DFT results

HSE06 gives La4N2S3 in C2/c a calculated minimum vertical band gap of 2.657 eV. PBEsol gives In2Mg3Ca3 in P-62m a calculated band-gap energy of 0.0 eV. PET-OMAD-S+D3(BJ) (machine-learned potential) predicts that orthorhombic Bi2S3 has a mean atomic volume of 23 Å^3/atom. In the lab, it shows a volume of 24.91 Å³/atom (diffraction). MACE-MPA-0 (machine-learned potential) gives Ga2Au2MgBa in P-3m1 a mean atomic volume of 23 Å^3/atom. PET-OMat-S (machine-learned potential) gives Al2PdPt2Zr3Mg in Amm2 (remark: without LO-TO splitting) a maximum zone-center phonon frequency (no LO-TO splitting) of 309 cm-1. r²SCAN predicts that YSn3As4 in Pm-3m has an E_mix (ref. SnAs and YAs, both Fm-3m) of 65.10 meV per atom. PBEsol predicts that Al2In2N2PAs in Pmm2 (remark: without LO-TO splitting) has a maximum zone-center phonon frequency (no LO-TO splitting) of 591 cm-1. r²SCAN gives Rh2ZrSc in Fm-3m an enthalpy of formation of -1.0 eV atom⁻¹. PBEsol predicts that Lu4SiGe3S4 in I-42m has a polycrystalline longitudinal elastic wave velocity vl of 4.719 km/s, a shear sound speed (polycrystalline) of 2.792 km/s and a θD from elastic constants of 346.1 K. LDA predicts that shirokshinite (Mg2NaKSi4O10F2) has a calculated band-gap energy of 5.2 eV. LC-ωPBE predicts that ZnS in P3m1 has a calculated minimum vertical band gap of 8.384 eV. In experiments on ZnS (zinc-blende, F-43m), the band gap is 3.67 eV (298 K, direct, optical absorption). TASK predicts that PtBaSbGe2 in Fmm2 has a calculated band-gap energy of 0.0 eV. MACE-MPA-0 (machine-learned potential) gives RhRuMnGe in F-43m a lowest Γ-point phonon frequency excluding acoustic modes (imaginary reported as negative) of 185.6 cm-1. RPA@r2SCAN predicts that NbLaCa2O6 in C2/m has an enthalpy of formation of -3.2 eV atom⁻¹. r²SCAN predicts that Pd3PtGe2Si2 in Amm2 (lattice fixed to that of PtNi3Ge2Si2) has a bulk resistivity at room temperature of 9 uOhm cm. PET-OMat-S (machine-learned potential) predicts that Sn5Ge4Si in Imm2 (at 6 GPa) has a lowest Γ-point phonon frequency excluding acoustic modes (imaginary reported as negative) of 19.26 cm-1. MGGAC predicts that double perovskite AgCs2SbBr6 in Fm-3m has a calculated band-gap energy of 1.6 eV. Measurements on it find a band gap of 1.64 eV (double perovskite, indirect). SevenNet-0 (machine-learned potential) predicts that SrAu3Ag2 in P6/mmm has a bulk modulus K of 74 GPa. r2SCAN+rVV10 gives SrGe2BrCl5 in Cm an electron effective mass m* of 0.72 m_e. LDA predicts that Ti2ZrSe6 in P-3m1 has an average DOS within approximately ±0.2 eV of the Fermi level of 0.287 states/eV per atom. r2SCAN+D3(BJ)-ATM gives Rb2TlAsO4 in Imm2 a lowest Γ-point phonon frequency excluding acoustic modes (imaginary reported as negative) of 35.89 cm-1, a one-third of the trace of the high-frequency dielectric tensor of 3.208 and a static refractive index n(0) averaged over directions of 1.791. HSE06 gives Mg2SrSb2 in I4/mmm an enthalpy of formation of -0.8 eV atom⁻¹. MACE-MPA-0 (machine-learned potential) gives VInSe2 in P-6m2 (+1.5% shear, axes [0001] and [1-100]) (remark: without LO-TO splitting) a maximum zone-center phonon frequency (no LO-TO splitting) of 284 cm-1. r²SCAN predicts that BiInY6O2 in Fm-3m (ε_[110] = +1%, uniaxial) has a calculated density of 6.712 g cm⁻³, a mean nearest-neighbour (NN) spacing of 2.588 Å, a smallest first-neighbour distance of indium of 3.377 Å, a distance from indium to the furthest atom in its first coordination sphere of 3.418 Å and a mean lateral strain ε_lat of -0.343 %. HSE06 predicts that In5As4Sb in R3m (at 0.5 GPa) has a calculated band-gap energy of 0.0 eV. HSE06+D3(BJ) predicts that TiHfSe2Te2 in P-3m1 has a mean atomic volume of 24 Å^3/atom. HSE06 predicts that YPd2Al in P63/mmc (+2.25% shear strain between [11-20] and [1-100]) has an average DOS within approximately ±0.2 eV of the Fermi level of 0.462 states/eV per atom, a strain-induced change in total energy of 0.327 meV per atom and a τ of 0.459 GPa. r²SCAN predicts that ZnCo2Nb in Fm-3m has a total magnetic moment per atom of 0.3 μB/atom. PET-OMat-S (machine-learned potential) gives GdCuMnGe2 in I-4m2 (remark: without LO-TO splitting) a maximum zone-center phonon frequency (no LO-TO splitting) of 249 cm-1. r²SCAN gives InCu2Pd in P4/mmm a mean atomic volume of 15 Å^3/atom. HSE06 gives KCuSe in P-6m2 a cell parameter a of 4.188 Å, a cell parameter along the c axis of 4.881 Å, a calculated density of 4.068 g cm⁻³ and a mean nearest-neighbour (NN) spacing of 2.757 Å. mBJ predicts that PbSiO3 in Pm-3m (-3% isotropic strain within the (001) plane) has a calculated minimum vertical band gap of 3.819 eV.